When ScInN2 (R-3m) (+1% biaxial strain in the (10-10) plane) is calculated with DFT-PBEsol, the volume is 12.2 Å³ per atom.
When tantalum phosphide (TaP) (I4₁md) is calculated with DFT-PBEsol, the volume is 15.5 Å³ per atom.
We ran MACE-MPA-0 (machine-learned potential) on 2H-Si and found that its volume is 20.6 Å³ per atom. As measured, Si (Fd-3m) has a volume of 20.02 Å³/atom (298 K, diffraction).
When lanthanum iridium silicide (LaIr₂Si₂) (P4/nmm) is calculated with DFT-PBE, the volume is 17.8 Å³ per atom. Measurements on LaIr2Si2 (I4/mmm) find a volume of 17.18 Å³/atom (diffraction).
We ran PET-MAD-S 1.6+D3(BJ) (machine-learned potential) on Bi₂Sb₂Se₃Te₃ (Cm) (at 3 GPa) and found that its volume is 28.7 Å³ per atom.
When β-SrSi₂ (I4₁/amd) is calculated with DFT-PBEsol, the volume is 22.1 Å³ per atom. In experiments on SrSi2 (I41/amd), the volume is 22.63 Å³/atom (diffraction).
We ran rev-vdW-DF2 on Sn₂TiS₅Se (P3m1) (under uniaxial strain of +1.5% in the [0001] direction) and found that its volume is 22.5 Å³ per atom.
When tantalum vanadium tungsten oxide (TaV₂WO₈) (Cmm2) is calculated with SevenNet-l3i5 (machine-learned potential) (remark: not the ground state; doubtful: it relaxed to a cell whose proportions differ from the given one's by over 8%), the volume is 11.5 Å³ per atom.
We ran DFT-PBE on antiperovskite MgCCo₃ (ferromagnetic (111) sheets with alternating magnetization) and found that its volume is 10.7 Å³ per atom.
When CaPt5 (P6/mmm) is calculated with DFT-r2SCAN, the volume is 18.2 Å³ per atom.
When lanthanum chromium iron oxide (La₂CrFeO₆) (P4/mmm) is calculated with DFT-PBE (remark: not the ground state), the volume is 11.7 Å³ per atom.
We ran PBE+D3(BJ) on niobium tungsten molybdenum sulfide (Nb₂WMoS₈) (Pmm2) (-2% isotropic strain within the (010) plane) and found that its volume is 17.4 Å³ per atom.
When lanthanum scandium indium oxide (La₂ScInO₆) (Fm-3m) is calculated with MACE-MPA-0 (machine-learned potential), the volume is 14.0 Å³ per atom.
When LiGaS2 (P21) is calculated with DFT-PBEsol, the volume is 20.3 Å³ per atom. When LiGaS2 (Pna21) is measured, the volume is 20.01 Å³/atom (diffraction).
We ran DFT (LDA) on CdGeAs₂ (Aem2) and found that its volume is 24.5 Å³ per atom.
We ran DFT-PBEsol on PdNaPSe₄ (I4/mcm) (-1% isotropic strain within the (100) plane) and found that its volume is 25.5 Å³ per atom.
When AlB₅P₆ (P-62m) (at 4 GPa) is calculated with GFN1-xTB (tight binding), the volume is 15.4 Å³ per atom.
When MgZnO2 (R-3m) (-2.4% uniaxial strain along [1-100]) is calculated with rev-vdW-DF2, the volume is 9.8 Å³ per atom.
We ran SevenNet-0 (machine-learned potential) on indium aluminum oxide (InAlO₃) (Pm-3m) (at 8 GPa) and found that its volume is 9.9 Å³ per atom.
We ran PET-OMat-S (machine-learned potential) on zirconium platinum silicide (ZrPtSi₂) (Pmn2₁) and found that its volume is 15.9 Å³ per atom.
When barium strontium titanium oxide (BaSrTi₂O₆) (Fm-3m) (+0.75% isotropic strain within the (001) plane) is calculated with rigid-ion Morse (force field), the volume is 12.6 Å³ per atom.
We ran DFT-r2SCAN on HfTiMo2 (P2/m) (at 6 GPa) and found that its volume is 16.5 Å³ per atom.
When Cd₄SSeTe₂ (R3m) is calculated with DFT-PBE, the volume is 31.9 Å³ per atom.
When strontium ruthenium oxide (SrRuO₃) (C2/m) is calculated with DFT-PBE, the volume is 13.1 Å³ per atom. In experiments on SrRuO3 (Pnma), the volume is 12.08 Å³/atom (diffraction).
We ran DFT-PBE on cubic HfO₂ and found that its volume is 11.0 Å³ per atom. When it is measured, the volume is 11.15 Å³/atom (diffraction).
We ran DFT-PBEsol on copper oxide (CuO) (P4₂/mmc) (+4.5% isotropic strain within the (100) plane) and found that its volume is 11.3 Å³ per atom. Experiment gives unstrained CuO (C2/c) a volume of 10.13 Å³/atom (diffraction).
When copper gallium bromide (CuGaBr₄) (C2/m) (under uniaxial strain of -0.5% in the [010] direction) is calculated with SevenNet-l3i5+D3(BJ) (machine-learned potential), the volume is 25.0 Å³ per atom.
When titanium molybdenum selenide (Ti₃MoSe₈) (P-6m2) is calculated with rVV10, the volume is 22.4 Å³ per atom.
We ran DFT-r2SCAN on chromium manganese telluride (CrMnTe₂) (Pmma) (relaxed from Pmma) (remark: doubtful: it relaxed to a cell whose proportions differ from the given one's by over 8%) and found that its volume is 24.4 Å³ per atom.
We ran PET-OMat-S+D3(BJ) (machine-learned potential) on Li2NbAsO6 (R3) (+3% uniaxial strain along [0001]) and found that its volume is 10.6 Å³ per atom.
We ran DFT-PBE on MgY4ScRh2 (R-3m) and found that its volume is 23.4 Å³ per atom.
When indium gallium aluminum nitride (InGa₆AlN₈) (Cm) (under uniaxial strain of +3% in the [100] direction) is calculated with GFN1-xTB (tight binding), the volume is 13.6 Å³ per atom.